First-principles data

We ran r²SCAN on CaRh2B2 in Fddd, #70 (axes a < b < c) and found that its lattice constant a is 5.934 Å, its lattice constant b is 9.219 Å and its lattice constant c is 10.501 Å. In the lab, it shows a = 5.832, b = 9.24, c = 10.606 Å (diffraction, on the paper's own axes).
We ran CCSD(T)//ωB97X-D3(BJ) on the gas-phase electron-impact dissociative ionization e + SnOCl → SnO⁺ + Cl + 2e (remark: not checked against measurements) and found that its thermochemical threshold energy at 0 K is 11.46 eV.
We ran r2SCAN+rVV10 on aminated m-HfO2(001) (initially 3.8 μ-NH2 nm⁻² and 3.8 μ-OH nm⁻²) at an adsorbed HCl coverage of 1.9 nm⁻² (1.05 nm² cell) (remark: a rebuilt layer, which a real surface needn't reach; from a provisional projection; the starting surface has a lower form) and found that its mean Cl-Hf ICOHP (added Cl bonded to 2 Hf) is -2.65 eV and its mean Cl-Hf bond order ICOBI (added Cl bonded to 2 Hf) is 0.38.
We ran optB88-vdW//rev-vdW-DF2 on NH2NH(ads) → NHNH(ads) + H(ads) on the Ir(211) surface (remark: not checked against measurements) and found that its reaction energy (each species adsorbed separately) is -0.60 eV.
We ran ωB97X-D3(BJ) on the transition state of the gas-phase protolysis TiI4 + HN(CH3)2 → Ti(N(CH3)2)I3 + HI (singlet path) and found that its H-I distance (forming bond) is 1.85 Å and its H-I Mayer bond order (forming bond) is 0.72.
We ran HSE06 on N on O's site next to a vacancy of O in alpha-Al2O3 in R-3c (charge +2, spin 1/2, about C1 symmetry, nucleus: Al with 4 O at 1.80 to 1.92 Å and 1 N at 1.92 Å, 1.92 Å from the atom with the most spin) (remark: the isotropic part lacks core polarization) and found that its principal ²⁷Al hyperfine value (smallest in size) is -17.3 MHz, its principal ²⁷Al hyperfine value (middle in size) is -20.9 MHz and its principal ²⁷Al hyperfine value (largest in size) is -21.5 MHz.
When ZnF2 adsorbed on Mo(110) is calculated with detailed balance with unit sticking on r2SCAN+rVV10//rev-vdW-DF2 (remark: the same calculation in rev-vdW-DF2 missed its lab check on binding energies; an adsorbate has partly split; some starts fell apart, so it may be short-lived), the log10 of the desorption rate constant in s⁻¹ (200 °C) is -16.2, the log10 of the desorption rate constant in s⁻¹ (300 °C) is -10.7 and the log10 of the desorption rate constant in s⁻¹ (400 °C) is -6.9.
We ran LDA on Ga-La co-doped wurtzite AlN with 8.33% Ga and 8.33% La on the cation sites (stress-free, one quasi-random Al40Ga4La4N48 cell) and found that its static permittivity perpendicular to c (at fixed strain) is 10.16 and its static permittivity along c (at fixed strain) is 11.78.
When an isolated pair of neutral N and Sc atoms (lowest electronic state found, head-on collision, by centre-of-mass energy) is calculated with scalar-relativistic CCSD(T) (remark: not checked against measurements; less sure, as one determinant describes the pair poorly), the distance of closest approach (at 30 eV) is 0.931 Å.
We ran HSE06 ΔSCF on r2SCAN+rVV10 geometries on an N atom (bonded to 3 H, and to Si of the surface) of intact adsorbed NH3 on bare Si(100) p(2×2) surface with tilted dimers (coverage 0.85 per nm²) and found that its core-level N 1s binding energy (from the vacuum level of the adsorbate-free surface, calibrated to one measured line) is 406.89 eV.
We ran r2SCAN with half a core hole on an O atom (neighbours Ga at 1.83 Å (which has 4 O), Zn at 1.96 Å (4 O), In at 2.13 Å (6 O)) in InGaZnO4 (amorphous, quench rate = 270 K/ps) (defect-free, quenched sample 1, 1 eV broadening, energy scale calibrated to ZnO's measured peak) (remark: not checked against measurements; a learned potential made the glass) and found that its peak cross-section of the O K-edge absorption (1st of 5 peaks) is 1.13 Mb, its peak cross-section of the O K-edge absorption (2nd of 5 peaks) is 0.96 Mb, its peak cross-section of the O K-edge absorption (3rd of 5 peaks) is 0.95 Mb, its peak cross-section of the O K-edge absorption (4th of 5 peaks) is 0.67 Mb and its peak cross-section of the O K-edge absorption (5th of 5 peaks) is 0.37 Mb.
We ran ωB97M-V/SMD//B3LYP-D4 on the aqueous cleavage of the Si-O bond of SiF3-OAs(OH)2 (a cluster model of arsenic-doped oxide) by water (helped by H3PO4) (3 further explicit waters, etchant at 1 mol/L, associative path) (remark: this method missed its lab check) and found that its Gibbs energy of the reactant complex relative to the separated reactants (25 °C) is 26.2 kJ/mol, its Gibbs energy of the first transition state relative to the separated reactants (Si-O forms, 25 °C) is 27.6 kJ/mol, its Gibbs energy of the first intermediate relative to the separated reactants (adduct, 25 °C) is 17.8 kJ/mol, its Gibbs energy of the second transition state relative to the separated reactants (H transfer, 25 °C) is 40.0 kJ/mol, its Gibbs energy of the second intermediate relative to the separated reactants (adduct, 25 °C) is 13.8 kJ/mol and its Gibbs energy of the third transition state relative to the separated reactants (H transfer, 25 °C) is 34.8 kJ/mol.
When the reactant complex of the gas-phase abstraction Rh(MeCp)(chd) + H → Rh(cyclo[C(CH2)CHCHCHCH])(chd) + H2 (doublet; chd: 1,3-cyclohexadiene) is calculated with r2SCAN-D4//ωB97X-D3(BJ) (remark: not checked against measurements), the enthalpy at 298 K relative to the separated reactants is -118.9 kJ/mol.
When atomic F adsorbed on α-cristobalite SiO2(101) with 4.9 Si-CH3 per nm² (coverage 0.61 per nm², reacted: on 1 Si, CH3 came loose from the slab, and in the surface 1 Si-C bond opened) is calculated with ωB97M-V//r2SCAN+rVV10 (remark: not checked against measurements; other products may be lower), the reactive adsorption energy from the gas (negative if exothermic) is -2.97 eV.
We ran r²SCAN on the V_Ir–O complex in IrAl in Pm-3m, #221 (O next to 4 Al and 1 Ir) (remark: not checked against measurements; the real crystal is probably full of vacancies, unlike this ideal one) and found that its binding energy of interstitial O to the vacancy (positive if they attract, without zero-point energy) is 2.79 eV and its binding energy of interstitial O to the vacancy (positive if they attract, with zero-point energy) is 2.83 eV.
We ran r²SCAN on the Ti dopant in an asymmetrical Σ9 [1-10] (111)/(-1-15) tilt grain boundary of FCC Cu (substituting for Cu 1.0 Å from the boundary plane, one solute atom per 1.00 nm²) (remark: this method missed its lab check) and found that its segregation energy from a substitutional site in bulk Cu (negative if bound) is -0.26 eV.
When diffusion of the Ni self-interstitial along the coincidence interface of Si-terminated NiSi2(111) with Ta-terminated WC-type TaN(0001) (matched at 7:12 surface cells, rotated by 10.9°, TaN strained by -1% and -1%) is calculated with RPBE (remark: the same calculation in r2SCAN missed its lab check; an idealized interface; a path might leave an antisite behind), the migration barrier (along [-101]) is 1.36 eV, the migration barrier (along [1-21]) is 1.36 eV, the migration barrier in the easiest direction minus the bulk's is -0.05 eV and the migration barrier in the easiest direction minus the bulk's, plus the segregation energy is -1.76 eV.
When the gas-phase reaction Pt(MeCp)Me3 → Pt(MeCp)Me2 + Me is calculated with PBE0-D3(BJ), the Pt-C distance to the leaving ligand in the reactant is 2.053 Å, the total Wiberg-Mayer bond order to the leaving ligand is 0.71, the relaxed force constant of the bond that breaks is 252 N/m, the Bader charge on the leaving ligand in the reactant is -0.12 e and the electronic dissociation energy to unrelaxed fragments is 292 kJ/mol.
When N2O adsorbed on fluorinated β-Ga2O3(010), with 2.9 terminal F and 8.7 bridging F per nm² (coverage 0.73 per nm², intact) is calculated with ωB97M-V//r2SCAN+rVV10 (remark: not checked against measurements; the surface is metastable, as it has a lower form), the adsorption energy (negative if bound) is -0.71 eV.
When the H_i-C_i associate in 4H-SiC (4H polytype, charge +1, Cs symmetry, local vibrational mode: the 6th highest of 6, in a phonon gap) is calculated with r²SCAN, the share of the mode's kinetic energy (on the defect's C) is 0.33, the share of the mode's kinetic energy (on a Si 1.86 Å from the defect's C, the higher in share of 2 such) is 0.13, the share of the mode's kinetic energy (on a Si 1.86 Å from the defect's C, the lower in share of 2 such) is 0.11, the share of the mode's kinetic energy (on a C 1.34 Å from the defect's C) is 0.06, the share of the mode's kinetic energy (on a nearby Si) is 0.04 and the share of the mode's kinetic energy (on the defect's H) is 0.03.
We ran PBEsol + Boltzmann transport with electron-phonon scattering on trigonal SrGe2 (remark: the same calculation in r2SCAN missed its lab check) and found that its phonon-limited resistivity at 295 K (along a) is 34.9 μΩ cm, its phonon-limited resistivity at 295 K (along c) is 99.8 μΩ cm, its phonon-limited resistivity at 295 K (from the conductivity's mean over directions) is 44.5 μΩ cm and its electron mean free path at 295 K, as ρλ over the phonon-limited resistivity is 14.0 nm.
We ran r2SCAN-D4//ωB97X-D3(BJ) on the gas-phase DEA channel BCl2(AsH3) + e⁻ → BCl(AsH3)⁻ (rearranged) + Cl (remark: not checked against measurements) and found that its thermochemical threshold energy at 0 K is 0.80 eV.
We ran r2SCAN molecular dynamics on the germanium recoil atom in Ge in Fd-3m, #227 (bonded to 4 Ge, 144-atom cell at 0 K, kicked along [-0.04 -0.73 1], 35° from pointing at a bonded neighbour, on a line that passes 0.6 Å from the Ge atom 4.0 Å ahead, one trajectory after a recoil of 51.4 eV) and found that its kinetic energy of the struck atom (at 669.55 fs) is 0.40 eV, its kinetic energy of the struck atom (at 999.03 fs) is 0.49 eV and its kinetic energy of the struck atom (at 1494.67 fs) is 0.12 eV.
We ran PBE0-D3(BJ)//ωB97X-D3(BJ) on the gas-phase ligand exchange BCl3 + Al(N(CH3)2)3 → BCl2N(CH3)2 + Al(N(CH3)2)2Cl (remark: not checked against measurements) and found that its reaction enthalpy at 298 K is -149.3 kJ/mol.
When the aqueous cleavage of the Si-O bond of Si(CH3)3-OSi(OH)3 (a cluster model of a silylated oxide or low-k film) by F⁻ with NH4⁺ (3 further explicit waters, etchant at 1 mol/L, its parts already together, associative path) is calculated with ωB97M-V/SMD//B3LYP-D4 (remark: this method missed its lab check; the change with temperature is unreliable), the Gibbs energy barrier at 80 °C (largest rise from the reactants or any minimum reached first) is 97.7 kJ/mol and the log10 of the Eyring rate per bond in s⁻¹ (80 °C, 1 mol/L of preassociated etchant) is -1.6.
When the gas-phase dissociative electron attachment e⁻ + HfCp2(OH)2 → HfCp2(OH)⁻ + OH is calculated with r2SCAN-D4//ωB97X-D3(BJ) (remark: not checked against measurements), the thermochemical threshold energy at 0 K is 4.71 eV.
When CF3C(O)CO(ads) → CC(CF3)O(ads) + O(ads) on the Rh(211) surface is calculated with RPBE//rev-vdW-DF2, the activation barrier from the adsorbed reactant is 0.93 eV.
We ran r²SCAN on La migration by the vacancy mechanism in Al3Sc in Pm-3m (on Al's site, paired with a vacancy of Al) and found that its Bader charge of La (in the lowest state) is 0.65 e, its magnetic moment of La (in the lowest state) is 0.0 μB, its relaxation volume (in the lowest state) is 17.1 Å³, its shortest La-Sc distance (in the lowest state) is 2.77 Å and its shortest La-Al distance (in the lowest state) is 2.85 Å.
We ran PBEsol on the (501)[010] STGB in C11b WSi2 (remark: not checked against measurements) and found that its work of separation is 4.17 J/m².
We ran r²SCAN on O_i in a-In-Zn-O (In:Zn = 5:1) (at a site where it rests at charge 0 as a peroxide ion, with O bonded to In at 2.11 Å, In at 2.17 Å, and O bonded to In at 2.12 Å, In at 2.16 Å, Fermi level at the conduction band minimum, against ½O2) (remark: a learned potential made the glass; not checked against measurements, and a related check on crystals missed; one site in one model) and found that its formation energy (charge 0) is 0.72 eV.
When AlH(CH3)2I(a) → AlH(CH3)I(a) + CH3(a) at the Al-terminated Al3Ta(110) surface is calculated with rev-vdW-DF2 (remark: this method puts whole depositions too far uphill), the reaction energy (each species adsorbed separately) is -0.39 eV.
When the reaction Ru(CH3)Cp(CO)2* + H* → RuCp(CO)2* + CH4* on Ru(0001) is calculated with harmonic transition-state theory on optB88-vdW//rev-vdW-DF2 (remark: the same calculation in rev-vdW-DF2 missed its lab check on barriers; the path may rise further; only an estimate, as no saddle converged), the log10 of the forward rate constant in s⁻¹ (200 °C, per site at unit coverages) is 0.7, the log10 of the forward rate constant in s⁻¹ (300 °C, per site at unit coverages) is 2.9, the log10 of the forward rate constant in s⁻¹ (400 °C, per site at unit coverages) is 4.5 and the log10 of the backward rate constant in s⁻¹ (300 °C, per site at unit coverages) is -6.8.